[PET-OMat-S (machine-learned potential)] PdAuSn8 (C222, #21): formation energy = -0.17 eV/atom
[vdW-DF] Pb4SnS4Se (I4mm, #107) (remark: doubtful: it includes the strain energy of another functional's geometry): formation energy = -0.68 eV/atom
[r2SCAN meta-GGA] TiPtSe3Te (Cm, #8) (remark: doubtful: it includes the strain energy of another functional's geometry): formation energy = -0.74 eV/atom
[DFT (PBEsol)] AgP2BiSe6 (P21) (remark: doubtful: it includes the strain energy of another functional's geometry): formation energy = -0.12 eV/atom
[DFT-LDA] MgGeO3 (C2/m, #12) (remark: doubtful: it includes the strain energy of another functional's geometry): formation energy = -2.40 eV/atom; vs observed: MgGeO3 (phase not stated): formation enthalpy -1208.3 kJ/mol (298 K)
[DFT (PBEsol)] W2MoSi3Ge3 (C2, #5): formation energy = -0.20 eV/atom
[DFT (PBE)] Pt4Ni3 (Cm, #8) (remark: doubtful: it includes the strain energy of another functional's geometry): formation energy = -0.03 eV/atom
[DFT (PBE)] Nb3Co8 (C2/m, #12): formation energy = -0.09 eV/atom
[optB88-vdW] CuCrBr4 (P2/m, #10) (remark: doubtful: it includes the strain energy of another functional's geometry): formation energy = -0.85 eV/atom
[PBEsol+D3] ordered Cd0.75Zn0.25Se (P-43m, #215): formation energy = -0.56 eV/atom
[optB88-vdW] GeSb2Te4 (R3m, #160): formation energy = -0.12 eV/atom; vs observed: GeSb2Te4 (layered tetradymite-like, R-3m): formation enthalpy -79.14 kJ/mol (298 K, silver-saturated, extrapolated from 455-505 K, EMF of galvanic cells)
[rSCAN] ordered Zr0.5Hf0.5O2 (I41/a, #88) (remark: doubtful: it includes the strain energy of another functional's geometry): formation energy = -3.84 eV/atom
[DFT-LDA] MoSeTe (P63mc, #186): formation energy = -0.51 eV/atom
[AM05] ordered Na0.5Li0.5Ga4 (C2/m, #12) (remark: doubtful: it includes the strain energy of another functional's geometry): formation energy = -0.14 eV/atom
[DFT-LDA] Cu4BiAs2PS4 (Pm, #6) (remark: doubtful: it includes the strain energy of another functional's geometry): formation energy = -0.22 eV/atom
[DFT (PBEsol)] zinc-blende CuBr: formation energy = -0.33 eV/atom; vs observed: formation enthalpy -104.6 kJ/mol (298 K)
[SevenNet-0 (machine-learned potential)] HfTiCSi (Pmn21, #31) (remark: doubtful: it relaxed to a cell whose proportions differ from the given one's by over 8%): formation energy = -0.62 eV/atom
[AM05] K4TiO4 (P-1): formation energy = -2.24 eV/atom
[DFT (PBE)] BaPbV2Se6 (P-6m2, #187): formation energy = -0.81 eV/atom
[MACE-MPA-0 (machine-learned potential)] In4AlGa3O12 (R3): formation energy = -1.97 eV/atom
[PBEsol+D3(BJ)] GaInO3 (Cm, #8) (remark: doubtful: it includes the strain energy of another functional's geometry): formation energy = -1.71 eV/atom
[PET-OMat-S+D3(BJ) (machine-learned potential)] ordered In0.5Ga0.5S0.5Se0.5 (R3m, #160): formation energy = -0.54 eV/atom
[SevenNet-0 (machine-learned potential)] NiPS3 (C2/m, #12), nanosheet, 1 monolayer (remark: not the ground state; doubtful: it includes the strain energy of another functional's geometry): formation energy = -0.22 eV/atom
[SevenNet-l3i5+D3(BJ) (machine-learned potential)] BaTa2O6 (Pbam, #55): formation energy = -3.04 eV/atom
[DFT (PBE)] YScN2 (P3m1, #156) (remark: doubtful: it includes the strain energy of another functional's geometry): formation energy = -1.75 eV/atom
[SCAN] Mg3SbAs (Cmme, #67): formation energy = -0.43 eV/atom
[r2SCAN meta-GGA] NiCuAl (Cm, #8) (remark: doubtful: it includes the strain energy of another functional's geometry): formation energy = -0.26 eV/atom
[DFT (PBE)] Ru2Ir (Immm): formation energy = 0.00 eV/atom
[DFT (PBE)] CoNiGeSi (Pmc21, #26) (remark: doubtful: it includes the strain energy of another functional's geometry): formation energy = -0.30 eV/atom
[DFT-LDA] BiSb3S3Te3 (Cm, #8) (remark: doubtful: it includes the strain energy of another functional's geometry): formation energy = -0.23 eV/atom
[DFT (PBEsol)] rutile MgF2 (P42/mnm): formation energy = -3.54 eV/atom; vs observed: formation enthalpy -1120 kJ/mol (298 K, thermochemical tables)
[rev-vdW-DF2] Ni2P2As3F3 (Cm): formation energy = -0.68 eV/atom